First-principles data

compound; symmetry; experiment; theory; result
Ba₃GeO; Pnma, no. 62; -; GGA-PBE; volume 31.5 Å³ per atom
ordered LiBa₀.₅Sr₀.₅P; P3̄m1, no. 164; -; r2SCANh; "calculated least direct gap 1.99 eV; density 3.50 g/cm³; energy above competing phases 1 meV/atom"
Li₃In; P2₁/m, no. 11; -; GGA-PBE; volume 18.8 Å³ per atom
NaMn₆Ge₆; P6/mmm, no. 191; -; GGA-PBE; calculated band gap 0.00 eV
Na(HF)₂F·H₂O; C2/m, no. 12; -; r2SCAN+rVV10; magnetic moment 0.00 μB per atom
Ta3N2S2; P63/mmc; -; r2SCAN+rVV10; formation energy -1.21 eV per atom
metaboric acid (HBO₂); R3, no. 146; HBO2 (P21/c): volume = 8.88 Å³/atom (diffraction); r²SCAN; volume 7.4 Å³ per atom
K₄CuO₄; P1̄, no. 2; -; r²SCAN; formation energy -1.13 eV per atom